First-principles data

At the r2SCAN, with faces that a learned potential relaxed and DFT didn't level, Rh1 Si1 [Pnma] shows a nanoparticle formation energy ΔE_f at a size of 5 nm, using slab models relaxed only with a machine-learned interatomic potential of -0.596 eV atom⁻¹.

At the r2SCAN, harmonic level, antifluorite Ca2Si shows a r2SCAN frequency of the lowest optical mode at Γ (negative values denote imaginary frequencies) of 194 cm⁻¹, a r2SCAN wavenumber of the highest optical mode at Γ excluding the non-analytical term of 227 cm⁻¹, a DFT (r2SCAN) frequency of the lowest-lying period-doubling lattice mode (imaginary taken as negative) of 79 cm⁻¹, a most negative vibrational frequency with the r2SCAN meta-GGA (0 if all frequencies are real) of 0 cm⁻¹, a highest frequency in the r²SCAN phonon dispersion of 292 cm⁻¹ and a r²SCAN mean phonon frequency of 176 cm⁻¹.

At the GGA-PBE level, NbNiB [Cmcm] shows a shear elastic modulus of 141 GPa and a Young modulus of 354 GPa.

At the r2SCAN meta-GGA level, Al5 Mo1 N4 [P3m1] shows a shear elastic modulus of 79 GPa and a Young modulus of 208 GPa.

At the r2SCAN+U+rVV10 level, Br2 Cl2 Ti1 V1 [P2/m] shows a formation energy per atom of -1.54 eV atom⁻¹.

In experiments on TaON (P21/c), the volume is 10.76 Å³/atom (diffraction). According to r2SCAN meta-GGA, TaON [P4/nmm] has a V/N of 11.7 Å³/atom.

According to r2SCAN meta-GGA, Ge1 Sc1 Zr1 [Pnma] has a V/N of 21.1 Å³/atom.

At the r2SCAN+rVV10 level, Br2 C1 Cu2 O3 [P2/c] shows a largest site-resolved magnetic moment of 0.56 Bohr magnetons, a magnetic polarization J of 0.00 T and an energy gain of the FM state over the most stable alternative spin configuration of -14 meV per magnetic atom.

According to r2SCAN+rVV10, Mn1 O6 Os1 Sr2 [P4/mnc] has a V/N of 12.0 Å³/atom.

According to r2SCAN meta-GGA, Na2CN2 [C2/m] has a V/N of 12.8 Å³/atom.

According to r2SCAN+U fit to orders, F6 Ge1 Ni1 [R-3] has a magnon bandwidth from energy mapping of 1 meV, a Curie-Weiss temperature from energy mapping of -4 K, a magnon velocity from energy mapping of 0.6 km s⁻¹ and a Néel temperature in the mean-field approximation from a fit to the energies of magnetic configurations of 3 K.

At the r2SCAN+U level, RbMnFeF6 [P4/nmm] shows a formation energy per atom of -2.87 eV atom⁻¹.

At the HSE06+D3 level, F2 O1 V1 [P4mm] shows a formation energy per atom of -2.87 eV atom⁻¹.

At the r2SCAN meta-GGA level, Cu1 F4 K1 [P-62m] shows a largest site-resolved magnetic moment of 1.12 Bohr magnetons, a magnetic polarization J of 0.00 T and an energy gain of the FM state over the most stable alternative spin configuration of -212 meV per magnetic atom.

At the GGA-PBE level, C15 ScCo2 shows a shear elastic modulus of 49.3 GPa and a Young modulus of 133 GPa.

According to GGA-PBE, Ir1 Rb1 Se2 [R-3m] has a total magnetic moment per atom of 0.00 μ_B/atom.